DFT results

K2CaCl4 (C2/m), +1% biaxial strain parallel to (010) by HSEsol -> calculated smallest direct gap 6.308 eV
SrCu2O4 (I41/a) by DFT (LDA) -> calculated smallest direct gap 0.694 eV
Na3AuC4N4 (R3c) by DFT-HSE06 -> calculated smallest direct gap 5.688 eV, hole mass (harmonic mean over directions) 4.538 m_e, shear modulus (Hill average) 5.02 GPa, Young's modulus (Hill average) 13.91 GPa, elastic constant C11 29.59 GPa, elastic constant C12 18.46 GPa
Cd6S5Se (R3m) by DD-PBE0 -> calculated smallest direct gap 1.879 eV
Al5AsSb4 (I-4) by M06-HF -> calculated smallest direct gap 5.938 eV
Li2PbGeS3Se (Cm), -2% biaxial strain parallel to (010) by DFT-HSE06 -> calculated smallest direct gap 2.894 eV
chalcopyrite ZnSnAs2 (I-42d) by DFT (LDA) (remark: doubtful: the gap is so narrow that the bands may be crossed or inverted) -> calculated smallest direct gap 0.053 eV [experiment: band gap 0.7 eV]
HfTiS6 (Pm) by DD-r²SCANH -> calculated smallest direct gap 1.625 eV
Sr2PdSe (R-3m), cell parameters taken from Ba2PdSe by r²SCANh -> calculated smallest direct gap 1.310 eV
h-BN (P63/mmc), [1-100] axis strained uniaxially by +0.75% by DFT-HSE06 -> calculated smallest direct gap 5.989 eV [experiment: BN (hexagonal (layered), P63/mmc): smallest direct gap 6.42 eV (film, 300 K, photocurrent excitation spectroscopy)]
Pb2Zn2S3Te (Pm), cell parameters taken from Pb2Cd2S3Te by DFT-r2SCAN -> calculated smallest direct gap 1.659 eV
LaLuS3 (Cmcm) by DFT-HSE06 -> calculated smallest direct gap 2.042 eV